Calculated properties

ZnTi5N6 (space group C2/m) was studied in r²SCAN, where its K0 equals 279 GPa.
X2-yttrium orthosilicate (space group C2/c) was studied in HSE06, where its calculated electronic band gap equals 6.51 eV. When it is measured, the optical gap is 6.69 eV (8 K).
α-potassium alanate was studied in r²SCAN, where its H2 removal energy averaged over the entire H2 content equals 0.80 eV per molecule and its total mass fraction releasable as H2 equals 5.75 %.
DyMn6Sn6 (space group P6/mmm) was studied in r²SCAN (remark: 4f moments left out; the magnetic order is undecided), where its net magnetization equals 0.00 Bohr magnetons per atom. When it is measured, the saturation moment per atom is 0.2385 μB (4.2 K, high-field free-powder magnetisation).
LiFeSiO4 (space group Pc) was studied in r2SCAN+U, where its maximum local magnetic moment equals 3.82 μ_B, its saturation magnetization equals 0.00 T and its energy by which FM order is favored over the best competing order equals -7 meV per magnetic atom.
Within r²SCAN, MnCo5Ga4 (space group R-3m) is found to have a K0 of 181 GPa.
LiNb2O5 (space group P-1) was studied in HSE06, where its calculated min. direct gap equals 1.40 eV.
Within HSE06, RaMn2Sb2 (space group P-3m1) is found to have a calculated min. direct gap of 1.55 eV.
Within the RPA on formation and cohesion (on r2SCAN's orbitals), cubic zirconium nitride is found to have a cohesive energy in the random-phase approximation of 7.20 eV per atom. When it is measured, the cohesive energy is 335 kcal/mol.
Within r²SCAN, pyrite-type zinc diselenide (space group Pa-3) is found to have a formation energy per atom of -0.43 eV per atom.
Within r2SCAN+U, manganese titanate (MnTiO3) (space group R3c) is found to have a peak shear stress of the perfect crystal on (001) along the a axis of 7.28 GPa and a shear strain at maximum shear stress of 22 %.
Within r2SCAN+rVV10, TlScSe2 (space group R-3m) is found to have an energy to release solid Se of 1.77 eV per Se atom.
Within r²SCAN, Zr2Ti3Ge4 (space group Pnma) is found to have a V/N of 17.1 Å3/atom.
Within r²SCAN, Sc3MgC4 (space group Immm) is found to have a shear modulus of elasticity of 115 GPa and an elastic modulus (E) of 273 GPa.
BiCrO3 (space group Pnma) was studied in r2SCAN+U, where its formation energy per atom equals -1.85 eV per atom.
The (101) surface of Nb5B6 (space group Cmmm) was studied in r²SCAN, where its vacuum work function equals 4.15 eV.
La3Si2 (space group P4/mbm) was studied in r²SCAN, where its formation energy per atom equals -0.70 eV per atom.
Within r²SCAN, FeCoSi (space group Pnma) is found to have a density of 7.17 g/cc, an E_hull (compound itself excluded from the hull) of 128 meV atom⁻¹, an atomization energy per atom of 4.95 eV per atom and a DOS at EF of 0.64 per eV per atom.
Within r²SCAN, Ca2CdP2 (space group Cmc21) is found to have a net magnetization of 0.00 Bohr magnetons per atom.
Within r²SCAN, D022-MgAl3 is found to have a formation energy per atom of 0.02 eV per atom.
Within AFQMC on cohesion (against r2SCAN), LiSbS2 (space group C2/c) is found to have an AFQMC correction to the cohesive energy of 0.10 eV per atom.
Within r2SCAN+rVV10, Mg3O(OH)4 (space group P-3m1) is found to have a net magnetization of 0.00 Bohr magnetons per atom.
Within r²SCAN, Fe5Ni4 (space group I4/mmm) is found to have a formation energy per atom of -0.05 eV per atom.
Within r²SCAN, Ni3Zn (space group I4/mmm) is found to have a V/N of 11.0 Å3/atom.
Bi(SO4)F (space group C2/m) was studied in r²SCAN, where its formation energy per atom equals -1.67 eV per atom.
Within r²SCAN, YAlCO (space group R-3m) is found to have a density of 4.47 g/cc, an E_hull (compound itself excluded from the hull) of 19 meV atom⁻¹ and an atomization energy per atom of 6.39 eV per atom.
Ga4SnSb2Se (space group I-42m) was studied in optB86b-vdW, where its V/N equals 28.4 Å3/atom.
Within HSE06, Li4SeO5 (space group C2/c) is found to have a calculated min. direct gap of 5.10 eV, a density of 3.22 g/cc and an E_hull (compound itself excluded from the hull) of -19 meV atom⁻¹.
Within r²SCAN, Zr3NbC4 (space group Pm-3m) is found to have a net magnetization of 0.00 Bohr magnetons per atom.
A (112)-oriented surface of Ti3Al5 (space group Pmmm) was studied in r²SCAN, where its vacuum work function equals 4.44 eV.
magnesium phosphide (Mg3P2) (space group P-3m1) was studied in diffusion Monte Carlo on cohesion (with LDA's fixed nodes), where its E_coh (DMC) equals 3.03 eV per atom.
CdAlSbTe (space group R3m) was studied in HSE06, where its calculated min. direct gap equals 1.78 eV.